DFT results

ScSbTe [P4/nmm, #129] / r2SCAN+SOC / volume: 25.5 Å³/atom
MgCdZnSe3 [P6_3mc, #186], 3 GPa / PET-OMat-S (machine-learned potential) / volume: 25.3 Å³/atom
CaCoGe [P4/nmm, #129], 3 GPa / SevenNet-l3i5 (machine-learned potential) / volume: 18.7 Å³/atom
brookite TiO2 / PBEsol / volume: 10.7 Å³/atom; vs experiment: volume 10.72 Å³/atom (diffraction)
Na2BrI [R-3m, #166] / HSE06 / volume: 30.3 Å³/atom
LuBiC3N6 [R3, #146], -2% (0001) biaxial strain / r2SCAN / volume: 15.8 Å³/atom
Ni3CuAl4 [Pmmm, #47] / PBEsol / volume: 12.0 Å³/atom
Ba2IrPtIn4 [Amm2], +2% uniaxial strain along [010] / PET-OMat-S (machine-learned potential) / volume: 27.5 Å³/atom